Computed values

When monoclinic ordered Cd0.25Mg0.25Zn0.5O [Pm] is calculated with r2SCAN meta-GGA, the conduction-band effective mass is 0.22 m_e.
When tetragonal WReO6 [P4/mmm] is calculated with DFT (PBEsol), the electronic density of states near the Fermi level (within about 0.4 eV) is 0.164 states/eV per atom.
When a Mg-on-In substitution in cubic AuAgIn [F-43m] (1 in 8) is calculated with DFT (PBEsol) (remark: doubtful), the electronic density of states near the Fermi level (within about 0.4 eV) is 0.372 states/eV per atom.
We ran non-SCC DFTB (tight binding) on the (100) surface of alpha-cristobalite SiO2 [P41212] (4.9 Å film) and found that its surface energy is 0.9 J/m2. As measured, SiO2 (phase not stated) has a mean surface energy of 0.2577 J/m² (powder, filler surface in air, sum of dispersion and polar components, gravimetric wetting measurement).
We ran r2SCAN+D3(BJ) on monoclinic ordered BiSbSe1.5Te1.5 [Pm] (remark: doubtful: it includes the strain energy of another functional's geometry) and found that its enthalpy of formation is -0.3 eV per atom.
When orthorhombic HfNiSi2 [Pmn21] is calculated with SevenNet-l3i5 (machine-learned potential), the lowest zone-centre optic mode frequency (negative when imaginary) is 85.98 cm⁻¹.
When a (110) film of CaAu2Cd (about 7 Å thick, with Ag for the outermost Ca) is calculated with optB86b-vdW (remark: doubtful), the electronic density of states near the Fermi level (within about 0.2 eV) is 0.431 states/eV per atom.
We ran HSE06@PBE on a sheet of BiAsSeTe2 [R3m] (1 layer) (remark: doubtful) and found that its CBM depth below vacuum is 4.2 eV.
When a (100)-oriented surface of orthorhombic IrNiGe2 [Pmn21] (3.6 Å film) is calculated with DFT (PBE), the WF is 4.7 eV.
We ran PW91 on an As-on-Se substitution in cubic palladium diselenide [Pa-3] (6.25% As) and found that its electronic density of states near the Fermi level (within about 0.4 eV) is 0.549 states/eV per atom.
We ran DFT (PBE) on the (110) surface of Ti3Mo4 [C2/m] (12.7 Å film) and found that its mean NN distance is 2.588 Å, its extent of the slab's atomic coordinates along the surface normal is 11.78 Å and its closest atom–atom distance is 2.499 Å.
When rhombohedral Y2Ni2SiTe [R3m] is calculated with DFT-LDA, the lattice parameter a is 4.288 Å, the lattice parameter c is 21.30 Å, the volumetric mass density is 6.624 g cm⁻³, the mean NN distance is 2.558 Å and the closest atom–atom distance is 2.448 Å.
When neutral interstitial Sn in rhombohedral AgGaSn2O6 [R3] (40-atom cell) is calculated with DFT (PBEsol) (remark: doubtful: the average over energy may be far from the value at the Fermi level itself, and can even change the other way), the electronic density of states near the Fermi level (within about 0.4 eV) is 0.033 states/eV per atom.
We ran DFT (PBE) on a (0001)-oriented surface of phenacite-type trigermanium tetranitride (4.6 Å film) and found that its valence band maximum below the vacuum level is 5.9 eV.
When columbite titanium(IV) oxide is calculated with SevenNet-0 (machine-learned potential), the cell volume per atom is 11 Å³ per atom. In experiments on TiO2 (P42/mnm), the volume is 10.40 Å³/atom (diffraction).
When neutral S on the In site (next to 1 In and 3 S) in trigonal ordered InSe0.5S0.5 [P-3m1] (32-atom cell, from the pure elements) is calculated with PBE+D3(BJ) (remark: doubtful), the energy of formation is 2.4 eV.
We ran r2SCAN meta-GGA on a (100)-oriented surface of orthorhombic CrCS [Pmn21] (7.2 Å film) (remark: doubtful: the cell's symmetry or starting geometry may have kept it from a lower structure) and found that its WF is 4.9 eV.
When tetragonal ordered NaBr0.5Cl0.5 [P4/mmm] is calculated with DFT (PBEsol), the Debye temperature (elastic) is 253.6 K.
We ran HSE06 hybrid DFT on an As-on-O substitution (4-fold site) in A-type lanthanum sesquioxide (1 in 18) and found that its calculated maximum bandgap in the neighbourhood of the Fermi energy is 2.722 eV, its calculated occupied-unoccupied gap is 0.000 eV, its total magnetic moment per cell is 1 μ_B and its max. atomic spin moment ms is 0.475 μ_B. As measured, undoped La2O3 (P-3m1) has a band gap of 6.0 eV (approximate).
We ran DFT (PBE) on a neutral vacant Se site in trigonal ordered HgS0.5Se0.5 [P3m1] (36-atom cell) and found that its average outward movement of the atoms coordinating the defect site is 0.537 Å and its maximum change in position of a host atom is 0.579 Å.
We ran DFT (PBEsol) on a N-on-C substitution in 2H-carborundum [P63mc] (1 in 18) and found that its lattice parameter a is 3.079 Å, its lattice parameter c is 5.026 Å, its average distance from the impurity site to the 4 nearest atoms is 1.908 Å and its relative change in volume per atom is -0.405 %.
We ran HSE06@PBE on monoclinic ordered Mg0.1Zn0.1Cd0.8Se [Pm] and found that its calculated energy gap is 1.4 eV.
When a Fe-on-Ga substitution in zincblende gallium monoarsenide (1 in 16) is calculated with SCAN (remark: doubtful: it includes the strain energy of another functional's geometry), the substitution energy is 1.5 eV.
We ran PET-OMat-S (machine-learned potential) on orthorhombic ordered PtSi0.5Ge0.5 [Pmc21] and found that its cell volume per atom is 16 Å³ per atom.